formula; symmetry; case; method; remark; result; measured
Re3B; Cmcm; -; B3LYP; -; "a 2.908 Å; unit-cell parameter b 9.384 Å; cell length c 7.399 Å"; a = 2.89, b = 9.313, c = 7.258 Å (diffraction, on the paper's own axes)
half-Heusler HfCoSb; F-43m; -; vdW-DF3-opt2; -; a 6.025 Å; a = 6.038 Å
HgCdSBr; Cmmm, no. 65; -; BLYP; -; cell volume per atom 83 Å3/atom; -
europium oxysulfate (Eu₂O₂(SO₄)); C2/c, no. 15; -; r2SCAN0; -; heat of formation -2.6 eV atom⁻¹; -
sodium iridate (Na₂IrO₃); C2/m, no. 12; -; BLYP; in its own antiferromagnetic order; net magnetic moment μ 0.0 Bohr magnetons per atom; -
bixbyite dysprosium(III) oxide; -; -; revPBE+D3; -; cell volume per atom 15 Å3/atom; volume 15.01 Å³/atom (diffraction)
otavite (cadmium carbonate); -; -; rev-vdW-DF2; -; heat of formation -1.4 eV atom⁻¹; formation enthalpy -750.6 kJ/mol, or -1.556 eV/atom (otavite, 298 K)
LaPdBi; F-43m; -; PBE0; -; cell volume per atom 27 Å3/atom; -
zinc-blende CuCl; F-43m; -; BLYP; -; total (electronic + ionic) dielectric constant 13; static permittivity 7.5 (cubic -43m, single crystal)
wurtzite aluminum nitride; P6₃mc, no. 186; -; r2SCAN+D4; the highest polar mode's; TO phonon wavenumber at the Brillouin zone centre 685 cm-1; zone-centre TO phonon 670 cm⁻¹ (hexagonal, single crystal, E1, infrared spectroscopy)
molybdenum diiodide (MoI₂); Cmce, no. 64; -; LAK; -; theoretical smallest direct gap 1.97 eV; -
α-NbO2; I41/a; on the r2SCAN structure; r2SCAN with independent particles and HSE06's gap; at long wavelengths; "n 2.89; optical anisotropy Δn 0.284"; -